DFT results

Crystal, Symmetry, Functional, Remark, Result, measured
"β-Al0.25In0.5Ga1.25O3/β-Al0.75In0.5Ga0.75O3 interface, pseudomorphic on β-Al0.75In0.5Ga0.75O3(−201)", -, a dielectric-dependent hybrid + SOC, this method failed a lab check: barrier for holes, VBO (β-Al0.25In0.5Ga1.25O3 − β-Al0.75In0.5Ga0.75O3) 0.0996 eV, -
Pnma Sb2S3(100) on Amm2 KNbO3(010), -, r²SCAN+rVV10, -, separation work 0.486 J/m2; shortest film–substrate distance 2.98 Å; interface dipole -0.0761 eV, -
silicon carbide (110) [F-43m] contacted by titanium(10-10), -, r²SCAN+rVV10 with HSE06 band edges, this method failed a lab check: a barrier's change between two metals on one substrate, n-type Schottky barrier 0.404 eV; p-type Schottky barrier 1.82 eV, "Ti on SiC: Schottky barrier for electrons = 1.1 eV (300 K, n-type, highest reported value); Ti on SiC (4H): Schottky barrier for holes = 1.99 eV ((0001) face, laterally homogeneous, extrapolated to n=1, I/V)"
Nb2CaO4, Pbcm, PBEsol, -, mean atomic volume 12.4 Å^3/atom, volume = 12.55 Å³/atom (diffraction)
titanium(11-20)–1L bismuth telluride interface, -, r²SCAN+rVV10, the sheet didn't stay whole, energy per unit area to separate the interface into unrelaxed slabs 4.53 J/m2; interlayer spacing at the contact 1.31 Å; contact work function 3.36 eV; ΔE_vac on adding the sheet 1.18 eV, -
nickel monoaluminide/InGaAs2(110), -, r²SCAN with HSE06 band edges, this method failed a lab check: a barrier's change between two contacts on one III–V crystal; this method failed a lab check: a barrier's change between two nitrides or other such compounds on Si or Ge, n-type Schottky barrier -0.143 eV; p-type Schottky barrier 0.662 eV, -
InGaN2(010) [wurtzite (10-10)] on a bismuth dioxide (100) substrate, -, r²SCAN+rVV10 with HSE06 band edges, -, VBO (InGaN2 − BiO2) 1.01 eV; CBO (InGaN2 − BiO2) 0.292 eV, -
magnesium metavanadate (001)/indium vanadate (001), -, r²SCAN+rVV10, -, separation work 0.990 J/m2; shortest film–substrate distance 1.73 Å; interface dipole -0.420 eV, -
Y3NiRh2Al3, P-62m, PBEsol, -, bulk modulus B_0 111 GPa, -
rubidium bromide (100) on an iron monosilicide (100) substrate, -, r²SCAN+rVV10 with HSE06 band edges, -, VBO (RbBr − FeSi) -3.05 eV; CBO (RbBr − FeSi) 0.854 eV, -
Ta(110) on Sc2O3(110) (bixbyite structure), -, r²SCAN+rVV10, this method failed a lab check: a work of adhesion's change between two substrates, ideal work of separation (W_sep) 1.83 J/m2; W_ad (capped at 2γ_metal) 1.83 J/m2; contact angle 111 deg, -
potassium oxide (110) on a barium sulfide (100) substrate, -, r²SCAN+rVV10 with HSE06 band edges, -, VBO (K2O − BaS) -0.0175 eV; CBO (K2O − BaS) 0.132 eV, -
P4/mmm CoPt(100) on P42/nmc ZrO2(100), -, r²SCAN+rVV10, this method failed a lab check: work of separation, separation work 2.18 J/m2, -
copper indium oxide (01-12) on a cuprous oxide (111) substrate, -, r²SCAN+rVV10 with HSE06 band edges, -, VBO (CuInO2 − Cu2O) -0.391 eV; CBO (CuInO2 − Cu2O) -0.657 eV, -
lithium bromide (100)/RuAl2(001), -, r²SCAN+rVV10, -, separation work 0.410 J/m2; shortest film–substrate distance 2.61 Å; interface dipole -1.05 eV, -
barium triselenide (001) on a monoclinic HZO(001) [ferroelectric hafnia (100)] substrate, -, r²SCAN+rVV10 with HSE06 band edges, -, VBO (BaSe3 − HfZrO4) 2.09 eV; CBO (BaSe3 − HfZrO4) -1.77 eV, -
gadolinium titanate (110) contacted by TmTl(110), -, r²SCAN+rVV10 with HSE06 band edges, this method failed a lab check: a barrier's change between two metals on one substrate; 4f levels left out, n-type Schottky barrier 0.475 eV; p-type Schottky barrier 4.02 eV, -
gadolinium monosilicide/zinc sulfide (001), -, r2SCAN, -, interface energy per unit area -0.970 J/m2, -
lithium fluoride (100) on a Li2AgSb(100) substrate, -, r²SCAN+rVV10 with HSE06 band edges, -, VBO (LiF − Li2AgSb) -7.16 eV; CBO (LiF − Li2AgSb) 4.03 eV, -
barium orthoplumbate (001) contacted by sodium(100), -, r²SCAN+rVV10 with HSE06 band edges, this method failed a lab check: a barrier's change between two metals on one substrate, n-type Schottky barrier -0.139 eV; p-type Schottky barrier 2.55 eV, -
"magnesium sulfide (100) on a magnesium scandium sulfide (100) substrate, coincidence cell 2", -, r²SCAN+rVV10 with HSE06 band edges, -, VBO (MgS − MgSc2S4) 0.724 eV; CBO (MgS − MgSc2S4) 1.95 eV, -
phosphorus(010)/molybdenum diselenide (0001), -, r²SCAN+rVV10, -, separation work 0.376 J/m2; shortest film–substrate distance 3.47 Å; interface dipole 0.0826 eV, -
Fm-3m LiBr(100) on C2/c K2PaF7(11-1), -, r²SCAN+rVV10 with HSE06 band edges, -, VBO (LiBr − K2PaF7) 2.99 eV; CBO (LiBr − K2PaF7) 3.20 eV, -
antimony(01-12)–1L arsenene interface, -, r²SCAN+rVV10, -, energy per unit area to separate the interface into unrelaxed slabs 0.357 J/m2; interlayer spacing at the contact 3.35 Å; contact work function 4.21 eV; ΔE_vac on adding the sheet 0.0857 eV, -